First-principles data

## HfTa₂C₃(10-10) surface (P-3m1, No. 164), thickness t = 5.5 Å
PBE results
work function: 4.5 eV

## marcasite-type OsP2 (Pnnm)
r2SCAN results
volume: 15 Å³/atom
expt.: volume = 14.64 Å³/atom (diffraction)

## TaNb₄N₅ (P-6m2, No. 187), molybdenum-for-tantalum substitution, 1/4 substitution
r2SCAN results
lattice constant a: 2.946 Å
lattice constant c: 14.37 Å
mean distance from the doped site to its 6 nearest neighbours: 2.210 Å
change in volume per atom: -0.359 %

## SiGe(100) surface (Pmma, No. 51), hydrogen-terminated film, 9.8 Å thick
HSEsol results
calculated band gap: 1.7 eV
expt.: Si0.5Ge0.5 (alloy, amorphous): optical gap = 1.45 eV (film, hydrogenated a-Si,Ge:H, about 50 at.% Ge, glow discharge, Tauc plot)

## SnSSe (Imma, No. 74)
LAK results
remark: doubtful: it includes the strain energy of another functional's geometry
formation energy: -0.4 eV/atom

## monoclinic Li₂CO₃(001) surface, thickness t = 5.6 Å
r2SCAN results
electron affinity: 0.6 eV

## TiNiAl₄(010) surface (Amm2, No. 38), thickness t = 3.9 Å
PET-OMat-S (machine-learned potential) results
surface energy: 1.4 J/m2

## low quartz (SiO₂), (0001)-oriented surface, thickness t = 9.1 Å
r2SCAN results
surface energy: 2.6 J/m2
expt.: SiO2 (quartz, P3121): mean surface energy = 0.78 J/m² (powder)

## CdI2-type NiO₂, neutral interstitial fluorine atom, in the nickel-rich limit, using a cell of 27 atoms
LDA results
remark: doubtful: it includes the strain energy of another functional's geometry
formation energy: 0.9 eV

## InAlN2 (Cm), neutral In vacancy, under +1% of biaxial strain in the (10-10) plane (on the ordered crystal's own axes), 32-atom cell
PBE+rVV10L results
net spin moment of the cell: 3 μB
largest spin moment on one atom: 0.436 μB

## MgZnGa₄O₈ (F-43m, No. 216), neutral missing oxygen atom (next to 3 Ga and 1 Zn), supercell size: 28 atoms, reference: pure elements
MACE-MPA-0 (machine-learned potential) results
formation energy: 5.3 eV

## K₂TaNbO₆ (Fm-3m, No. 225), neutral missing potassium atom, simulation box of 40 atoms
r2SCAN results
remark: doubtful
net spin moment of the cell: 0.288 μB
largest spin moment on one atom: 0.014 μB

## Ga₃AsSb₂(010) surface (Imm2, No. 44), thickness t = 12.7 Å
PET-MAD-S 1.6 (machine-learned potential) results
surface energy: 0.5 J/m2

## rhombohedral GeSe (R3m), (11-20) surface, 3.9 Å film
LDA results
ionization energy: 5.1 eV
expt.: GeSe (orthorhombic (GeS-type, Pnma)): ionisation energy = 5.47 eV (photoemission)

## HfZrS₃Se (Cm, No. 8)
LDA results
remark: doubtful: it includes the strain energy of another functional's geometry
formation energy: -1.7 eV/atom

## L10 NiZn(110) surface, thickness t = 9.4 Å
PW91 results
remark: doubtful
density of states within about 0.2 eV of the Fermi level: 0.441 states/eV per atom

## Si₂GeSn (Cm, No. 8)
PET-OMAD-S (machine-learned potential) results
formation energy: 0.1 eV/atom

## ScAlN₂ (P3m1, No. 156), neutral missing scandium atom, simulation box of 36 atoms
PBE results
mean outward shift of the defect site's first shell of neighbours: 0.037 Å
largest shift of a host atom: 0.239 Å

## Pt3Ni5Si8 (Cm), neutral Si-on-Ni antisite (site 2 of 4), 32-atom cell
LDA results
density of states within about 0.4 eV of the Fermi level: 0.304 states/eV per atom

## rhombohedral LaAlO₃(11-20) surface, thickness t = 5.4 Å
PET-OMat-S (machine-learned potential) results
surface energy: 1.0 J/m2

## SiAl₇ (P4/mmm, No. 123), neutral aluminum-on-silicon antisite, in the silicon-rich limit, using a cell of 32 atoms
PET-MAD-S 1.6 (machine-learned potential) results
formation energy: -0.7 eV

## Ge₂STe (Cm, No. 8), aluminum-for-germanium substitution (site 1 of 2), 1/18 substitution
PBEsol results
remark: doubtful
substitution energy: -0.5 eV

## Heusler Co2MnSi (Fm-3m)
PBEsol results
lattice constant a: 5.560 Å
density: 7.764 g/cm³
mean distance to the nearest neighbour: 2.407 Å
shortest distance between two atoms: 2.407 Å
expt.: a = 5.654 Å (bulk)

## Te₂S (C2, No. 5)
LDA results
calculated widest gap near the Fermi level: 0.397 eV
calculated gap between filled and empty levels: 0.397 eV

## BiSbSe₃ (R3m, No. 160), ultrathin sheet, layer number N = 1
r2SCAN+D3(BJ) results
calculated smallest direct gap: 1.283 eV

## 3R-MoS2 (R3m), sheet, 2 layers
RPBE results
remark: doubtful
ionization energy: 5.3 eV
expt.: MoS2 (2H monolayer, P63/mmc): ionisation energy = 6.02 eV (monolayer, UPS)

## Cd₄SnSiO₈ (F-43m, No. 216)
PBEsol results
bulk modulus: 149 GPa

## CuScSe₂ (I-42d, No. 122)
PBEsol results
calculated band gap: 1.1 eV

## ZnI₂ (P4₂/nmc, No. 137), ultrathin sheet, 2-layer slab
r2SCAN+D3(BJ) results
cleavage energy: 0.2 J/m2

## CdZnS₂(11-20) surface (P3m1, No. 156), thickness t = 5.9 Å
RPBE results
electron affinity: 3.6 eV

## Ga₂Al₂GeO₈ (C2/m, No. 12)
PBEsol results
lowest optical phonon at the zone centre (negative if imaginary): 108.6 cm⁻¹

## Pb₂ZrTiO₆ (Amm2, No. 38), nitrogen-for-oxygen substitution (next to 2 Zr), doped with 8.33% nitrogen
PBEsol results
net spin moment of the cell: 0.969 μB
largest spin moment on one atom: 0.533 μB